Computed values

* α-FeSO₄ (Cmcm), spins ferromagnetic: LAK net magnetic moment μ 0.67 μ_B/atom
* AgV3O8 (P21/m): r2SCAN net magnetic moment μ 0.00 μ_B/atom
* Co7 Mo3 W3 (R3m), on the lattice of Nb3Mo3Co7: LDA net magnetic moment μ 0.09 μ_B/atom
* Co1 Cu1 (P-6m2): optB88-vdW net magnetic moment μ 0.75 μ_B/atom
* L10 NiFe: r2SCAN net magnetic moment μ 1.76 μ_B/atom; vs experiment: NiFe (alloy, Fm-3m): saturation moment per atom 1.64 μB (magnetic induction)
* Cr5 Fe7 Y1 (Imm2), +1% biaxial strain in the (001) plane: PBEsol net magnetic moment μ 0.54 μ_B/atom
* rutile CrO₂: rSCAN net magnetic moment μ 0.67 μ_B/atom; vs experiment: saturation moment per atom 0.677 μB (0 K)
* rhodochrosite (MnCO₃) (R-3c): LDA (remark: not the ground state) net magnetic moment μ 1.00 μ_B/atom
* Co1 Fe1 Si1 Zn1 (F-43m), at 6 GPa: r2SCAN net magnetic moment μ 1.02 μ_B/atom
* Ir1 Nb1 O8 V2 (Cmmm): revPBE net magnetic moment μ 0.13 μ_B/atom
* Fe3GeS4O (P-6m2): HSE06 net magnetic moment μ 1.29 μ_B/atom
* SrCaMn2O6 (P4/mmm): PBE+rVV10L (remark: not the ground state) net magnetic moment μ 0.60 μ_B/atom
* Fe1 Ni1 Pd1 Pt1 (Pmmm): WC net magnetic moment μ 1.16 μ_B/atom
* Nb1 O4 Ru1 (Cmmm): PBEsol net magnetic moment μ 0.04 μ_B/atom
* Co3 Fe5 Ni2 (Cmmm): PW91 net magnetic moment μ 1.81 μ_B/atom
* Fe6InO8 (Fm-3m): PBE+U net magnetic moment μ 1.53 μ_B/atom